TiPdAu2 (Pmmn)
functional: PET-OMat-S (machine-learned potential)
K_0: 158 GPa

K3BAs2 (No. 15), (1 1 0) facet, film thickness 6.3 Å
functional: r²SCAN+D3(BJ)-ATM+SOC
remark: doubtful: it includes the strain energy of another functional's geometry
E_surf: 0.3 J m⁻²

Ba2HgAsSb (No. 11), (0 1 0) facet, film thickness 4.7 Å
functional: r2SCAN meta-GGA
E_surf: 0.5 J m⁻²

NbW3S3Se5 (Pm), P substituting for S (site 2 of 3), 1 in 6
functional: r²SCAN+rVV10
DOS near E_F (about ±0.4 eV): 0.361 states/eV per atom

rubidium potassium cadmium phosphide Rb2K2CdP2 (No. 166), (11-20) facet, film thickness 5.8 Å
functional: r2SCAN meta-GGA
E_surf: 0.2 J m⁻²

Nb4B7C (No. 187)
functional: HISS
mean atomic volume: 9 Å^3/atom

Mg-Sc-Ga compound MgScGa (No. 62), (0 0 1) facet, film thickness 16.6 Å
functional: BEEF-vdW
DOS near E_F (about ±0.2 eV): 0.739 states/eV per atom

BaSrCaRuO6 (No. 216)
functional: r²SCAN+D3(BJ)
remark: not the ground state
net magnetization: 0.2 μB per atom

ZrSiO4 (zirconium(IV) silicate) (No. 31)
functional: DFT (PBEsol)
mean atomic volume: 11 Å^3/atom
observed: ZrSiO4 (I41/amd): volume 10.93 Å³/atom (diffraction)

Nb-Ir-Al compound NbIr4Al5 (No. 123), (1 1 0) facet, film thickness 6.3 Å
functional: PET-OMat-S (machine-learned potential)
E_surf: 1.9 J m⁻²

Mg-Mn-Pd compound MgMnPd14 (No. 123), V(Pd)⁰ (site 1 of 5), simulation box of 32 atoms
functional: OFR2
remark: doubtful
cell spin magnetic moment: 12.08 Bohr magnetons

Zr5C4N (No. 71), V(C)⁰ (site 2 of 2), simulation box of 30 atoms
functional: DFT-LDA
DOS near E_F (about ±0.4 eV): 0.216 states/eV per atom

Mo-Ru compound MoRu7 (No. 187)
functional: PET-MAD-S 1.6 (machine-learned potential)
lowest zone-centre optic mode frequency (negative when imaginary): 53.90 cm^-1

Sc-Zr-Co compound ScZr2Co (No. 62), (1 1 0) facet, film thickness 7.6 Å
functional: r2SCAN meta-GGA
mean nearest-neighbour distance: 2.464 Å
film thickness t from the outermost nuclear positions: 5.910 Å
closest atom–atom distance: 2.387 Å

FeGa3 (iron trigallide) (No. 136), Nb(Fe), 1 in every 8 substituted
functional: r2SCAN meta-GGA
remark: doubtful
length of lattice vector a: 6.243 Å
unit cell dimension c: 6.708 Å
mean dopant-site bond length (CN = 9): 2.566 Å
relative change in mean atomic volume: 5.196 %

Th-Zn compound ThZn4 (No. 139), (1 0 0) facet, film thickness 6.3 Å
functional: HSEsol
calculated band gap E_g: 0.0 eV

Al5AsTe4 (No. 71)
functional: HSE06 hybrid DFT
calculated band gap E_g: 0.0 eV

NaBa4B3N6 (Im-3m)
functional: DSH
calculated widest band gap in the vicinity of the Fermi level: 4.123 eV
calculated highest occupied to lowest unoccupied eigenvalue gap: 4.123 eV

lithium scandium iridium antimonide LiScIrSb (No. 216), (1 1 0) facet, film thickness 6.8 Å
functional: HISS
remark: doubtful: it includes the strain energy of another functional's geometry
E_surf: 1.2 J m⁻²

Mn-Cr-Co compound Mn2Cr6Co (No. 71)
functional: MEAM (force field)
remark: doubtful: it relaxed to a cell whose proportions differ from the given one's by over 8%
shear modulus (VRH average): 54.40 GPa
isotropic Young's modulus in the Voigt–Reuss–Hill (VRH) scheme: 147.5 GPa
highest phonon frequency at q = 0 for the cell used in the calculation: 268.7 cm^-1
mixing energy relative to Mn8Co and Cr8Co in the I4/mmm structure: -62.27 meV/atom
Poisson's ratio (Voigt–Reuss–Hill average): 0.355
longitudinal wave velocity of the polycrystalline aggregate: 5.722 km/s

Ti2Ta2Co4Al5Ni3 (No. 8)
functional: MACE-MPA-0 (machine-learned potential)
shear modulus (VRH average): 39.38 GPa
isotropic Young's modulus in the Voigt–Reuss–Hill (VRH) scheme: 108.5 GPa
highest phonon frequency at q = 0 for the cell used in the calculation: 376.3 cm^-1
Poisson's ratio (Voigt–Reuss–Hill average): 0.377
longitudinal wave velocity of the polycrystalline aggregate: 5.080 km/s
transverse sound velocity v_t of the polycrystalline aggregate: 2.254 km/s

BaAlSiF (No. 129), (1 0 0) facet, film thickness 12.6 Å
functional: HISS
calculated band gap E_g: 0.4 eV

Pb2HgO2Cl2 (No. 12), (0 1 0) facet, film thickness 7.8 Å
functional: HSE06 hybrid DFT
ionization potential (IP): 6.5 eV

Ba2ScN4 (I4/mmm)
functional: N12
DOS near E_F (about ±0.4 eV): 1.060 states/eV per atom

silver telluride Ag3Te2 (No. 113), (0 0 1) facet, film thickness 10.2 Å
functional: AM05
remark: doubtful: it includes the strain energy of another functional's geometry
E_surf: 0.3 J m⁻²

KFeSSe (No. 3), V(Se)⁰, simulation box of 32 atoms
functional: HISS
calculated widest band gap in the vicinity of the Fermi level: 2.492 eV
calculated highest occupied to lowest unoccupied eigenvalue gap: 2.492 eV
cell spin magnetic moment: 0.000 Bohr magnetons
maximum local spin moment: 3.773 Bohr magnetons

ZrS2IBr (No. 2), two-dimensional structure, 2-layer-thick film
functional: HSE06+D3
calculated band gap E_g: 2.4 eV

cobalt silicide Co3Si2 (No. 164)
functional: HSE06 hybrid DFT
DOS near E_F (about ±0.2 eV): 0.241 states/eV per atom

Rb2PdSe2 (Immm), (100) surface, 3.8 Å film
functional: HSE06 hybrid DFT
remark: doubtful: it includes the strain energy of another functional's geometry
E_surf: 0.6 J m⁻²

calcium platinum phosphide CaPtP (No. 187)
functional: rev-vdW-DF2
DOS near E_F (about ±0.4 eV): 0.424 states/eV per atom

famatinite-type Cu3SbSe4, Mo(Sb), 1 in every 4 substituted
functional: DFT-LDA
remark: doubtful: the average over energy may be far from the value at the Fermi level itself, and can even change the other way
DOS near E_F (about ±0.4 eV): 0.353 states/eV per atom

V2Co2Zn (P4/mbm), neutral Zn vacancy, 30-atom cell, from the pure elements
functional: r2SCAN meta-GGA
E_form: 2.2 eV